DFT results

MACE-MPA-0 (machine-learned potential) predicts that PPdSr [P-6m2, no. 187] (remark: without LO-TO splitting) has a highest Γ-point phonon frequency of 234 cm^-1.
PET-OMat-S (machine-learned potential) predicts that AuGa6La [P4/mmm, no. 123] (+1% (100) biaxial strain) (remark: without LO-TO splitting) has a highest Γ-point phonon frequency of 238 cm^-1.
PBEsol predicts that Al2INaS3 [Cm, no. 8] (remark: without LO-TO splitting) has a highest Γ-point phonon frequency of 478 cm^-1.
PET-OMat-S+D3(BJ) (machine-learned potential) gives Cs2HgNa2Sb2 [R-3m, no. 166] (remark: without LO-TO splitting) a highest Γ-point phonon frequency of 192 cm^-1.
PBEsol predicts that Ga2AlIn2As5 [R3m] (remark: without LO-TO splitting) has a highest Γ-point phonon frequency of 360 cm^-1.
PBEsol predicts that Ca2Sb2O7 [C2/m] (remark: without LO-TO splitting) has a highest Γ-point phonon frequency of 818 cm^-1.
BEEF-vdW predicts that ordered CsSr0.5Ca0.5I3 [Fm-3m, no. 225] (remark: without LO-TO splitting) has a highest Γ-point phonon frequency of 160 cm^-1.
rev-vdW-DF2 gives CdI2-type S2Si (uniaxial strain ε = +0.75% along [11-20]) (remark: without LO-TO splitting) a highest Γ-point phonon frequency of 555 cm^-1. Experiment gives unstrained S2Si (bulk chain structure of edge-sharing tetrahedra, Ibam) a highest zone-centre phonon of 630 cm⁻¹ (Raman).
PBEsol predicts that NbMo2 [Cmmm] (remark: without LO-TO splitting) has a highest Γ-point phonon frequency of 267 cm^-1.
MACE-MPA-0 (machine-learned potential) predicts that In3GaN3Sb [Pmm2] (remark: without LO-TO splitting) has a highest Γ-point phonon frequency of 518 cm^-1.
PBEsol gives Mo2VZr2 [R-3m, no. 166] (remark: without LO-TO splitting) a highest Γ-point phonon frequency of 234 cm^-1.
r²SCAN gives wurtzite CdTe (applied [11-20]–[1-100] shear of +1.5%) (remark: without LO-TO splitting) a highest Γ-point phonon frequency of 142 cm^-1. In experiments on unstrained CdTe (F-43m), the highest zone-centre phonon is 141 cm⁻¹ (Raman scattering).
MACE-MPA-0 (machine-learned potential) gives Co3LaPd2 [Cmmm, no. 65] (remark: without LO-TO splitting) a highest Γ-point phonon frequency of 237 cm^-1.
r²SCAN gives KLaRbTe4Y [P2/m, no. 10] (-0.8% (001) biaxial strain) (remark: without LO-TO splitting) a highest Γ-point phonon frequency of 166 cm^-1.
PBEsol gives AsCsK2O4 [I-42m, no. 121] (external pressure of 5 GPa) (remark: without LO-TO splitting) a highest Γ-point phonon frequency of 793 cm^-1.
PBEsol gives Al2Co2Ti [I4/mmm, no. 139] (remark: without LO-TO splitting) a highest Γ-point phonon frequency of 337 cm^-1.
rev-vdW-DF2 gives RuRhCdSn [F-43m] (remark: without LO-TO splitting) a highest Γ-point phonon frequency of 192 cm^-1.
LDA gives BrSe2 [C2/m, no. 12] (with the lattice vectors of Se2Cl) (remark: without LO-TO splitting) a highest Γ-point phonon frequency of 275 cm^-1.
GFN1-xTB (tight binding) predicts that Bi2Pb3Te6 [R-3m, no. 166] (remark: without LO-TO splitting) has a highest Γ-point phonon frequency of 186 cm^-1.
PBEsol predicts that BrHIK [Pm, no. 6] (remark: without LO-TO splitting) has a highest Γ-point phonon frequency of 1460 cm^-1.
SevenNet-0 (machine-learned potential) predicts that C4HfMoSi2 [P3m1, no. 156] (remark: without LO-TO splitting) has a highest Γ-point phonon frequency of 786 cm^-1.
PBEsol predicts that BiSbTe3 [P21/m, no. 11] (remark: without LO-TO splitting) has a highest Γ-point phonon frequency of 163 cm^-1. As measured, BiSbTe3 (alloy, R-3m) has a highest zone-centre phonon of 155.5 cm⁻¹ (Raman).
SevenNet-0 (machine-learned potential) predicts that ordered In0.75Al0.25Sb0.5As0.5 [C2, no. 5] (remark: without LO-TO splitting) has a highest Γ-point phonon frequency of 288 cm^-1.
r²SCAN predicts that ordered Ge0.5Si0.5O2 [Cmmm, no. 65] (remark: without LO-TO splitting) has a highest Γ-point phonon frequency of 906 cm^-1.
HSE06 predicts that NiAs-type IrSn [P63/mmc] (at 6 GPa) (remark: without LO-TO splitting) has a highest Γ-point phonon frequency of 189 cm^-1.
r²SCAN+rVV10 gives PdSe2 [P21/c, no. 14] (+2% biaxial (001) strain at constant perpendicular cell length) (remark: without LO-TO splitting) a highest Γ-point phonon frequency of 260 cm^-1. In experiments on unstrained PdSe2 (orthorhombic puckered pentagonal layered, Pbca), the highest zone-centre phonon is 271.5 cm⁻¹ (300 K, Raman).
PET-OMat-S (machine-learned potential) predicts that Ge2PV6 [P-62m, no. 189] (remark: without LO-TO splitting) has a highest Γ-point phonon frequency of 494 cm^-1.
r²SCAN predicts that BeCd4S5 [I-4m2, no. 119] (remark: without LO-TO splitting) has a highest Γ-point phonon frequency of 507 cm^-1.
PET-MAD-S 1.6 (machine-learned potential) gives HfRuZnZr [I4/mmm, no. 139] (with the lattice vectors of HfNbRuZn) (remark: doubtful: it relaxed to a cell whose proportions differ from the given one's by over 8%; without LO-TO splitting) a highest Γ-point phonon frequency of 232 cm^-1.
r²SCAN gives BiMgO3 [R-3, no. 148] (remark: without LO-TO splitting) a highest Γ-point phonon frequency of 586 cm^-1.
LDA+SOC gives Li2O4PTl [I-42m, no. 121] (remark: without LO-TO splitting) a highest Γ-point phonon frequency of 984 cm^-1.
rVV10 predicts that PdTe2 [P-3m1] (remark: without LO-TO splitting) has a highest Γ-point phonon frequency of 167 cm^-1.